1. ZrY₂N₂ (No. 166): HSE06+D3(BJ) volume 16 Å³ per atom
2. Li₂CsCl₂I (No. 11): MACE-MPA-0 (machine-learned potential) volume 34 Å³ per atom
3. Bi₂InSc₃O₄ (No. 38): hybrid DFT (HSE06) volume 18 Å³ per atom
4. SnZnP₂ (No. 115): LAK volume 23 Å³ per atom
5. Cu3Au-type Pt₃V: DFT (r2SCAN) volume 15 Å³ per atom; vs observed: volume = 14.59 Å³/atom (diffraction)
6. BiAgSr (No. 109), at 2 gigapascals: DFT (r2SCAN) volume 30 Å³ per atom; vs observed: BiAgSr (P63/mmc) at ambient pressure: volume = 29.10 Å³/atom (diffraction)
7. Mo₃TiS₆Te₂ (No. 156), -1.5% biaxial strain parallel to (0001): rVV10 volume 20 Å³ per atom
8. ordered In₂.₅Ga₀.₅AsBi₂ (No. 5): r2SCAN+SOC volume 34 Å³ per atom
9. AgZnSrBa (No. 216): MS2 volume 31 Å³ per atom
10. Ni₆GeAs (No. 123): N12 volume 11 Å³ per atom
11. Zn₆AgBa (No. 123): hybrid DFT (HSE06) volume 21 Å³ per atom
12. ZnCdGa4O8 (C2/m): MACE-MPA-0 (machine-learned potential) volume 11 Å³ per atom
13. Zn2Sn2P3As (C2): PET-MAD-S 1.6 (machine-learned potential) volume 23 Å³ per atom
14. GaLi₃I₄ (No. 139): DFT (PBEsol) volume 28 Å³ per atom
15. FrAg4Br5 (Immm): DFT (PBEsol) volume 28 Å³ per atom
16. GaB₄N₄Sb (No. 44): optPBE-vdW volume 10 Å³ per atom